Simulation summary

tetragonal YSi3 (space group I4/mmm), cadmium at the yttrium position (site 2 of 2), on 1 of 8 sublattice sites by r²SCAN → lattice constant a 7.217 Å, lattice constant c 10.88 Å, mean distance from the doped site to its 12 nearest neighbours 3.126 Å, change in volume per atom 0.360 %
monoclinic SnHgPb2Te4 (space group P2/m) by r²SCAN → lattice constant a 7.810 Å, lattice constant b 4.506 Å, lattice constant c 7.866 Å, density 7.941 g/cm³, mean distance to the nearest neighbour 3.154 Å, β of the conventional cell 110.0 °
tetragonal CuUP2 (space group I4/mmm) by GGA-PBEsol → lattice constant a 3.722 Å, lattice constant c 18.19 Å [observed: a = 3.803 Å (tabulated in-plane U-U distance)]
trigonal Zn8Se3Te5 (space group P3m1), chlorine at the tellurium position (site 5 of 5), on 1 of 15 sublattice sites by r²SCAN → lattice constant a 4.209 Å, lattice constant c 27.58 Å, mean distance from the doped site to its 4 nearest neighbours 2.738 Å, change in volume per atom 0.258 %
cubic copper(I) tetracyanoborate (space group P-43m), chlorine at the nitrogen position, on 1 of 16 sublattice sites by GGA-PBEsol → lattice constant a 5.406 Å, mean distance from the doped site to its nearest neighbour 1.651 Å, change in volume per atom 1.991 %
cubic PtMgTe (space group F-43m), selenium at the tellurium position, on 1 of 8 sublattice sites by r²SCAN → lattice constant a 6.326 Å, mean distance from the doped site to its 4 nearest neighbours 2.778 Å, change in volume per atom -1.121 %
cubic ZnIrBa2O6 (space group Fm-3m), sulfur at the oxygen position, x_S = 4.17% by r²SCAN (remark: not the ground state) → lattice constant a 8.182 Å, mean distance from the doped site to its 2 nearest neighbours 2.244 Å, change in volume per atom 3.202 %
InAsS3, Si substituting for As in a sheet, 1 in 4 by r²SCAN → lattice constant a 3.674 Å, lattice constant b 6.331 Å, height between the outermost atoms 6.289 Å, mean distance from the doped site to its 3 nearest neighbours 2.288 Å, change in area per atom -1.106 %